Calculated properties

As measured, unstrained PdTe (NiAs-type hexagonal, P63/mmc) has a resistivity of 61.7 μΩ cm (single crystal, 300 K, four-probe resistivity). As measured, unstrained PdTe (P63/mmc) has an electron–phonon coupling constant of 0.7 (polycrystal, by McMillan's formula, McMillan formula from Tc and a Debye temperature of 200 K).
Task: estimate the GGA-PBEsol result for kotulskite (PdTe) (P6₃/mmc, no. 194) (under uniaxial strain of -3.6% in the [0001] direction).
Answer: phonon-induced electrical resistivity parallel to the basal plane at 300 K 22.32 micro-ohm cm, e-ph resistivity at 300 K (I ∥ c) 15.96 micro-ohm cm, EPC constant λ 0.669 and mean free path le of conduction electrons at 300 K 5.486 nm

Experimentally, ZnO (wurtzite, P63mc) at ambient pressure has an electron mass of 0.28 m_e (isotropic).
Q: What does GGA-PBEsol give for wurtzite ZnO (at 8 GPa)?
A: The effective mass of electrons is 0.15 mₑ.

Task: estimate the r²SCAN result for HfSiC2 (P-4m2) (+1.5% biaxial strain in the (001) plane) (remark: doubtful: the gap is so narrow that the bands may be crossed or inverted).
Answer: calculated Eg (direct) 0.149 eV

Q: What does GGA-PBEsol give for HfZrNb2N4 (P-6m2)?
A: The near-Fermi-level density of states (DOS, window half-width ≈ 0.2 eV) is 0.372 states/eV per atom, the G_VRH is 171.1 GPa, the Young's modulus (Voigt–Reuss–Hill average) is 431.7 GPa, the elastic tensor component C11 is 546.9 GPa, the elastic tensor component C12 is 188.9 GPa and the elastic tensor component C13 is 161.8 GPa.

Task: estimate the PBE+D3(BJ) result for B2NP (Amm2) (-3% uniaxial strain along [100]).
Answer: a 2.785 Å, length of lattice vector b 3.266 Å, unit-cell edge length c 9.014 Å, ρ 2.698 g/cm3, nearest-neighbor distance averaged over all atoms 1.547 Å and distance from phosphorus to the closest atom in its first coordination shell 1.825 Å

Q: What does GGA-PBEsol give for Cs4I3Cl (Im-3m)?
A: The ΔHf is -1.76 eV/atom.

Task: estimate the HSE06@PBE result for trigonal Al1 N2 Y1 (P3m1, no. 156) (at 3 GPa).
Answer: calculated energy gap 2.95 eV

Q: What does LDA give for cubic La1 Pb3 (Pm-3m, no. 221)?
A: The near-Fermi-level density of states (DOS, window half-width ≈ 0.4 eV) is 0.608 states/eV per atom.